Computed values

compound & symmetry & system & functional & remark & result & expt. \\
\hline
Na$_{2}$AgBi$_{3}$ZrS$_{8}$ & C2/m, No. 12 & - & DFT (r2SCAN) & - & average volume per atom 24 Å³ per atom & - \\
CuSn & P6/mmm & - & MACE-MPA-0 (machine-learned potential) & - & average volume per atom 20 Å³ per atom & CuSn (P63/mmc): volume = 19.33 Å³/atom (diffraction) \\
HfCrAu$_{6}$ & P4/mmm, No. 123 & - & DFT-PBEsol & not the ground state & magnetic moment per atom 0.6 μB per atom & - \\
Ga$_{2}$Al$_{5}$Sb$_{7}$ & R3m, No. 160 & +1% isotropic strain within the (0001) plane & DFT (r2SCAN) & - & hole effective mass (harmonic mean over directions) 0.158 m_e; elastic strain energy 2.207 meV/atom; average in-plane stress (tensile positive) 1.204 GPa & - \\
quaternary Heusler MnFeCoGa & F-43m & +1.5% biaxial strain in the (001) plane, other dimensions held & DFT (r2SCAN) & doubtful & average in-plane stress (tensile positive) -1.573 GPa & - \\
Pb$_{2}$CdSnS$_{4}$ & R$\bar{3}$m, No. 166 & - & DFT-PBEsol & without LO-TO splitting & highest phonon wavenumber at q = 0 (without LO–TO splitting) 241 1/cm & - \\
GeSe$_{2}$ & I$\bar{4}$2d, No. 122 & under 6 GPa pressure & DFT (LDA) & - & hole effective mass (harmonic mean over directions) 0.245 m_e & - \\
HfZr$_{2}$Se$_{6}$ & P$\bar{3}$1c, No. 163 & -1% isotropic strain within the (0001) plane & HLE17 & - & effective mass of electrons 0.56 m_e & - \\
Zr$_{2}$Ti$_{5}$C$_{3}$N$_{4}$ & R3m, No. 160 & +2.4% isotropic strain within the (0001) plane & PET-OMat-S (machine-learned potential) & - & elastic strain energy 18.14 meV/atom; average in-plane stress (tensile positive) 11.02 GPa & - \\
C$_{22}$F$_{14}$ & C2/m, No. 12 & under 4 GPa pressure & PET-OMAD-S+D3(BJ) (machine-learned potential) & without LO-TO splitting & highest phonon wavenumber at q = 0 (without LO–TO splitting) 2271 1/cm & - \\
Ti$_{5}$Co$_{4}$Pt & P4/mmm, No. 123 & - & EAM (force field) & doubtful: it relaxed to a cell whose proportions differ from the given one's by over 8% & isotropic shear modulus μ (Hill approximation) 40.72 GPa; Young's modulus (Voigt–Reuss–Hill average) 111.6 GPa; C$_{11}$ 186.6 GPa; C$_{12}$ 99.86 GPa; C$_{13}$ 141.2 GPa; C$_{33}$ 162.6 GPa & - \\
CoAg4Cu5 & P3m1 & - & EAM (force field) & without LO-TO splitting & highest phonon wavenumber at q = 0 (without LO–TO splitting) 258 1/cm & - \\
LiI & P6$_{3}$/mmc, No. 194 & - & vdW-DF-C09 & - & K$_{0}$ 25 GPa & LiI (rock salt, Fm-3m): bulk modulus = 19.16 GPa (single crystal, 295 K, adiabatic, ultrasonic pulse) \\
Mn$_{2}$SnPb$_{3}$ & Fmm2, No. 42 & -1.2% isotropic strain within the (001) plane & DFT (r2SCAN) & - & magnetic moment per atom 1.1 μB per atom & - \\
KAlSe2 & I4/mcm & -2.4% biaxial strain in the (001) plane & revTPSS & - & E$_{onset}$ (α = 10 μm⁻¹) 3.903 eV; reflectance R at λ = 589 nm 17.96 %; index of refraction at 589 nm 2.471; extinction coefficient κ (λ = 589 nm) 0.000; index of refraction at 193 nm 2.089; extinction coefficient κ (λ = 193 nm) 2.136 & - \\
SbNO2F6 & Cmmm & at 2 GPa & rev-vdW-DF2 & - & median ħω of optical transitions 9.313 eV & - \\
Ga$_{4}$NPAs$_{2}$ & Pmm2, No. 25 & - & hybrid DFT (HSE06) & doubtful: it includes the strain energy of another functional's geometry & E − E(P$\bar{4}$m2 ordering) -5.857 meV/atom & - \\
NbNi$_{2}$Cu$_{3}$Al$_{2}$ & P3m1, No. 156 & - & SevenNet-0 (machine-learned potential) & without LO-TO splitting & highest phonon wavenumber at q = 0 (without LO–TO splitting) 370 1/cm & - \\
MgCo$_{2}$Si & Fm$\bar{3}$m, No. 225 & - & DFT (r2SCAN) & - & density of states within about 0.2 eV of the Fermi energy 0.432 states/eV per atom; mean magnitude of the group velocity on the Fermi surface 2.838 10⁵ m/s & - \\
SrMnWO$_{6}$ & P312, No. 149 & - & hybrid DFT (HSE06) & - & D$_{calc}$ 5.872 g cm⁻³; average nearest-neighbour interatomic distance 1.964 angstrom; lattice parameter a 5.062 angstrom; c 5.384 angstrom; average distance from the W site to its 6 nearest neighbors 1.908 angstrom & - \\
InGa3N2As2 & Cm & at 3 GPa & DFT-PBEsol & - & density of states within about 0.2 eV of the Fermi energy 0.091 states/eV per atom & - \\
TmMn2Sn2 & I4/mmm & - & PET-OMat-S (machine-learned potential) & without LO-TO splitting & highest phonon wavenumber at q = 0 (without LO–TO splitting) 236 1/cm & - \\
In3Ga4AlAs8 & Pm & - & DFT-PBEsol & - & average volume per atom 25 Å³ per atom & - \\
HfWO$_{5}$ & C2/m, No. 12 & uniaxial [001] strain of +1% & DFT-PBEsol & - & hole effective mass (harmonic mean over directions) 2.144 m_e; elastic strain energy 0.573 meV/atom; σ (uniaxial, tension positive) 1.377 GPa & - \\
ordered ZnSiP$_{1.5}$Sb$_{0.5}$ & C2, No. 5 & - & M05 & - & calculated smallest direct gap 2.434 eV & - \\
CaFeSn & P4/nmm, No. 129 & - & PBEsol+SOC & - & magnetic moment per atom 0.8 μB per atom & - \\
VCo$_{3}$ & P6$_{3}$/mmc, No. 194 & -1% isotropic strain within the (10$\bar{1}$0) plane & r2SCAN+rVV10 & - & density of states within about 0.4 eV of the Fermi energy 0.786 states/eV per atom; elastic strain energy 3.892 meV/atom; average in-plane stress (tensile positive) -6.139 GPa & - \\
MnS2 & Fmm2 & - & r2SCAN+D3(BJ) & - & D$_{calc}$ 3.606 g cm⁻³; average nearest-neighbour interatomic distance 2.366 angstrom; lattice parameter a 3.319 angstrom; cell length b 11.57 angstrom; c 5.709 angstrom; average distance from the Mn site to its 6 nearest neighbors 2.370 angstrom & MnS2 (hauerite, Pa-3): density = 3.46 g/cm³ (from specific gravity) \\
KRb3Li4Te4 & Amm2 & - & GW (G₀W₀@r2SCAN) & - & calculated E$_{g}$ 3.8 eV & - \\
BaNa$_{2}$GeSSe$_{3}$ & P1, No. 1 & - & evGW0@r2SCAN & - & calculated smallest direct gap 3.664 eV & - \\
HfTiFe$_{3}$As$_{2}$ & R3m, No. 160 & - & DFT-PBEsol & - & ΔE$_{f}$ -0.6 eV per atom & - \\
ordered Al$_{0.25}$In$_{0.5}$Ga$_{0.25}$P$_{0.75}$Sb$_{0.25}$ & Pm, No. 6 & -0.8% isotropic strain within the (001) plane & hybrid DFT (HSE06) & - & average volume per atom 25 Å³ per atom & - \\